Computed values

Ta₂FeB₂ (tantalum iron boride) (space group #127) was studied in DFT-PBE, where its largest atomic spin magnetic moment equals 1.650 μ_B. Within DFT (r2SCAN), cubic BaO₃Zr (space group #221) (+0.75% strain applied along the [001] axis) is found to have an atomic volume of 15 Å^3/atom. Experiment gives unstrained BaO3Zr (Pm-3m) a volume of 14.73 Å³/atom (diffraction). Ba8Sb4OH2 (space group I4/mmm) was studied in DFT-PBEsol, where its heat of formation equals -1.2 eV per atom. ClNZn₂ (space group #156) (+3% (0001) biaxial strain) was studied in DFT (LDA), where its atomic volume equals 16 Å^3/atom. the Pd-Au-In compound Pd₇AuIn₄ (space group #187) (under 8 GPa pressure) was studied in DFT-PBEsol, where its calculated band-gap energy equals 0.0 eV. rhombohedral BiFeO₃ (space group #161) was studied in DFT-PBE, where its lattice constant a equals 5.619 Å, its c equals 14.01 Å, its density ρ equals 8.135 g/cm³ and its average nearest-neighbor distance equals 2.026 Å. In the lab, it shows a = 5.58, c = 13.9 Å (rhombohedrally distorted perovskite R3c) and a density of 8.31 g/cm³ (polycrystal, pycnometer). Ge₂Ni₃PdSi₂ (space group #6) (+1.6% (100) biaxial strain) was studied in PET-OMat-S (machine-learned potential), where its atomic volume equals 14 Å^3/atom. Within HSE06@PBE, O₅SiW (space group #107) (under 10 GPa pressure) is found to have a calculated band-gap energy of 3.7 eV. Pb₂CuCdO₄ (lead copper cadmium oxide) (space group #123) was studied in rev-vdW-DF2 (remark: doubtful: it includes the strain energy of another functional's geometry), where its heat of formation equals -0.9 eV per atom. Within WC, rutile (O₂Ti) ((001) in-plane biaxial strain of +2.25%, no out-of-plane cell relaxation) is found to have a calculated E_g (direct) of 1.820 eV. Experiment gives unstrained O2Ti (rutile, P42/mnm) a smallest direct gap of 3.2 eV. Within r²SCAN+SOC, CMo₄N₃Zr₈ (space group #164) (under 8 GPa pressure) is found to have a mean density of states in a window of roughly ±0.4 eV centred on E_F of 0.858 states/eV per atom. Within DFT-PBEsol, CdZn₃S₄ (cadmium zinc sulfide) (space group #6) (constrained to the CdZn₃Se₄ lattice) is found to have an average nearest-neighbor distance of 2.451 Å and a mean S-site bond distance (CN = 4) of 2.489 Å. KLuS₂ (potassium lutetium sulfide) (space group #166) (-1.5% (101̄0) biaxial strain) was studied in DFT (r2SCAN), where its lowest zone-center optical phonon frequency (negative if imaginary) equals 106.3 cm⁻¹, its mean electronic dielectric constant ε_∞ equals 4.590 and its static refractive index n(0) averaged over directions equals 2.142. Within DFT-PBE, NaBiO2 (space group R-3m) is found to have an effective mass of electrons of 0.34 m_e. CaCu5-type Co₅La (+2% (0001) biaxial strain) was studied in r²SCAN+rVV10, where its mean density of states in a window of roughly ±0.2 eV centred on E_F equals 1.312 states/eV per atom, its spin polarization near the Fermi level equals -76.67 % and its largest atomic spin magnetic moment equals 1.787 μ_B. In the lab, unstrained Co5La (P6/mmm) shows an ordered moment of 1.76 μB (for Co, 293 K, time-of-flight neutron powder diffraction). HfTaAlC (hafnium tantalum aluminum carbide) (space group #186) was studied in DFT (r2SCAN), where its mean density of states in a window of roughly ±0.4 eV centred on E_F equals 0.287 states/eV per atom.